La<sub>2</sub>Au<sub>3</sub>Sn<sub>6</sub> in I4mm, no. 107 (constrained to the La<sub>2</sub>Cu<sub>3</sub>Sn<sub>6</sub> lattice) was studied in r2SCAN, where its density of states within about 0.4 eV of the Fermi level equals 0.361 states/eV per atom.
PdGe<sub>4</sub> in P3<sub>1</sub>21, no. 152 was studied in r2SCAN (remark: doubtful: the average over energy may be far from the value at the Fermi level itself, and can even change the other way), where its density of states within about 0.4 eV of the Fermi level equals 0.319 states/eV per atom.
Within r2SCAN, Ir<sub>4</sub>Rh<sub>4</sub>Zn<sub>4</sub>MgAl<sub>3</sub> in P-42m, no. 111 (remark: doubtful) is found to have a density of states within about 0.4 eV of the Fermi level of 0.337 states/eV per atom.
Within SOGGA11, Y9In3O2 in P-3m1 (+5.4% shear strain between [11-20] and [1-100]) is found to have a density of states within about 0.4 eV of the Fermi level of 0.800 states/eV per atom.
Within PBEsol, Sr2Mn3Sb2O2 in I4/mmm (spins alternating (100) planes) is found to have a density of states within about 0.4 eV of the Fermi level of 0.445 states/eV per atom, a largest spin moment on one atom of 3.949 μB and an energy relative to the ferromagnetic start of -109.2 meV per Mn atom. Experimentally, Sr2Mn3Sb2O2 (I4/mmm) has an ordered moment of 4.2 μB (for Mn, neutron powder diffraction).
Within PBEsol, Ti<sub>3</sub>Co<sub>13</sub> in P-6m2, no. 187 is found to have a density of states within about 0.4 eV of the Fermi level of 1.147 states/eV per atom, a spin polarisation near the Fermi level of -38.66 % and a largest spin moment on one atom of 1.574 μB.
V<sub>3</sub>IrNi<sub>3</sub>Si<sub>5</sub> in R3m, no. 160 was studied in v2-sregTM, where its density of states within about 0.4 eV of the Fermi level equals 0.515 states/eV per atom, its spin polarisation near the Fermi level equals 1.61 % and its largest spin moment on one atom equals 0.726 μB.
Pd<sub>5</sub>Ga in Pmmn, no. 59 was studied in WC, where its density of states within about 0.4 eV of the Fermi level equals 0.939 states/eV per atom.
Within r2SCAN, Ru<sub>5</sub>NiSi<sub>6</sub> in C2/m, no. 12 (+2% [010] uniaxial strain, lateral dimensions fixed) is found to have a density of states within about 0.4 eV of the Fermi level of 0.415 states/eV per atom, an energy relative to the unstrained cell of 5.082 meV/atom and a uniaxial stress, positive in tension of 6.791 GPa.
Y<sub>3</sub>Ni<sub>4</sub>Ge<sub>4</sub> in Immm, no. 71 was studied in HISS, where its density of states within about 0.4 eV of the Fermi level equals 0.316 states/eV per atom.
Cr<sub>2</sub>VNb<sub>2</sub>N<sub>5</sub> in P-1, no. 2 (C2/m-ordered) was studied in PBEsol, where its density of states within about 0.4 eV of the Fermi level equals 0.575 states/eV per atom, its spin polarisation near the Fermi level equals 21.02 % and its largest spin moment on one atom equals 1.999 μB.
Within rVV10, HfTaTeSSe<sub>2</sub> in Pm, no. 6 ((001) in-plane biaxial strain of +1.2%) is found to have a density of states within about 0.4 eV of the Fermi level of 0.495 states/eV per atom, an energy relative to the unstrained cell of 2.931 meV/atom and a mean in-plane stress, positive in tension of 1.509 GPa.
Within PBEsol, NiAgB<sub>2</sub>F<sub>8</sub> in P-3m1, no. 164 (remark: doubtful: the average over energy may be far from the value at the Fermi level itself, and can even change the other way) is found to have a density of states within about 0.4 eV of the Fermi level of 0.281 states/eV per atom.
Hf2Ti2Cd2AlGa in Pmm2 was studied in HSE06, where its density of states within about 0.4 eV of the Fermi level equals 0.611 states/eV per atom.
CaCoNi<sub>3</sub>O<sub>8</sub> in R-3m, no. 166 was studied in PBEsol, where its density of states within about 0.4 eV of the Fermi level equals 0.576 states/eV per atom, its spin polarisation near the Fermi level equals 32.60 %, its shear modulus (Hill average) equals 46.01 GPa, its Young's modulus (Hill average) equals 120.0 GPa, its elastic constant C11 equals 262.2 GPa and its elastic constant C12 equals 107.0 GPa.
Within PBEsol, Ti<sub>6</sub>NbAl<sub>5</sub> in P2/m, no. 10 is found to have a density of states within about 0.4 eV of the Fermi level of 0.837 states/eV per atom.
Nb<sub>2</sub>RuAl<sub>3</sub> in P6<sub>3</sub>/mmc, no. 194 was studied in PBEsol, where its density of states within about 0.4 eV of the Fermi level equals 0.658 states/eV per atom, its shear modulus (Hill average) equals 94.85 GPa, its Young's modulus (Hill average) equals 241.6 GPa, its elastic constant C11 equals 294.3 GPa, its elastic constant C12 equals 100.1 GPa and its elastic constant C13 equals 133.2 GPa.
Within PBEsol, TiRuSi in Pnma, no. 62 (+2% [010] uniaxial strain, lateral dimensions fixed) (remark: doubtful: the average over energy may be far from the value at the Fermi level itself, and can even change the other way) is found to have a density of states within about 0.4 eV of the Fermi level of 0.576 states/eV per atom.
Mn<sub>2</sub>Fe<sub>4</sub>CoNi<sub>5</sub> in Pmm2, no. 25 (+1% [010] uniaxial strain, lateral dimensions fixed) was studied in HSE06, where its density of states within about 0.4 eV of the Fermi level equals 0.385 states/eV per atom, its spin polarisation near the Fermi level equals -44.49 % and its largest spin moment on one atom equals 3.765 μB.
Within HSE06, V<sub>2</sub>CrIr<sub>9</sub> in P4/mmm, no. 123 is found to have a density of states within about 0.4 eV of the Fermi level of 0.474 states/eV per atom, a spin polarisation near the Fermi level of 34.24 % and a largest spin moment on one atom of 2.993 μB.
Sc<sub>6</sub>Ru<sub>4</sub>FeCo in P4/mmm, no. 123 ([100] axis strained uniaxially by +1%) was studied in PBEsol, where its density of states within about 0.4 eV of the Fermi level equals 0.874 states/eV per atom, its spin polarisation near the Fermi level equals -21.41 %, its largest spin moment on one atom equals 1.781 μB, its energy relative to the unstrained cell equals 0.900 meV/atom and its uniaxial stress, positive in tension equals 1.795 GPa.
Within mBEEF, Ba<sub>2</sub>CuFeO<sub>3</sub>S in P4/nmm, no. 129 ((100) in-plane biaxial strain of -1.2%) is found to have a density of states within about 0.4 eV of the Fermi level of 0.167 states/eV per atom, a spin polarisation near the Fermi level of -29.39 % and a largest spin moment on one atom of 4.013 μB.
PbCdSn<sub>2</sub>TeSe<sub>3</sub> in Fmmm, no. 69 was studied in r2SCAN (remark: doubtful), where its density of states within about 0.4 eV of the Fermi level equals 0.090 states/eV per atom.
HfTiZr<sub>2</sub>Ta<sub>4</sub>Ge<sub>4</sub> in P4mm, no. 99 ([100] axis strained uniaxially by -2%) was studied in OFR2, where its density of states within about 0.4 eV of the Fermi level equals 0.527 states/eV per atom.
Within r2SCAN+rVV10, YbFe2Ge2 in I4/mmm (no spin) is found to have a density of states within about 0.4 eV of the Fermi level of 2.859 states/eV per atom and an energy relative to the ferromagnetic start of 506.5 meV per Fe atom.
Within PBEsol, TiMoCo<sub>6</sub> in P4/mmm, no. 123 (P4/mmm atomic arrangement with 67% mixed pairs) is found to have a density of states within about 0.4 eV of the Fermi level of 1.058 states/eV per atom and an energy relative to the Fm-3m order of -5.047 meV/atom.
Within PBEsol, Nb3VPt8 in Immm is found to have a density of states within about 0.4 eV of the Fermi level of 0.568 states/eV per atom, a shear modulus (Hill average) of 54.35 GPa, a Young's modulus (Hill average) of 152.5 GPa, a Poisson's ratio (Hill average) of 0.403, a longitudinal speed of sound in a polycrystal of 4.468 km/s and a transverse speed of sound in a polycrystal of 1.801 km/s.
Within LDA, TaNi<sub>2</sub>Mo<sub>8</sub> in C2/m, no. 12 is found to have a density of states within about 0.4 eV of the Fermi level of 0.994 states/eV per atom.
Within HSE06, URh2Si2 in Fmmm is found to have a density of states within about 0.4 eV of the Fermi level of 0.372 states/eV per atom and a largest spin moment on one atom of 2.180 μB. Measurements on URh2Si2 (I4/mmm) find an ordered moment of 1.96 μB (powder, for U, 4.2 K, neutron diffraction).
Y<sub>5</sub>Ge<sub>3</sub> in P6<sub>3</sub>/mcm, no. 193 (at 6 gigapascals) was studied in AM05, where its density of states within about 0.4 eV of the Fermi level equals 0.633 states/eV per atom.
Ca3Cu7MgZn in R-3m (R-3m order with 0% unlike pairs) was studied in PBEsol, where its density of states within about 0.4 eV of the Fermi level equals 0.488 states/eV per atom and its energy relative to the R3m order equals 5.499 meV/atom.
MnFe14Si in Cmmm (+0.75% uniaxial strain along [100]) was studied in r2SCAN, where its density of states within about 0.4 eV of the Fermi level equals 0.688 states/eV per atom, its spin polarisation near the Fermi level equals -7.12 % and its largest spin moment on one atom equals 2.546 μB.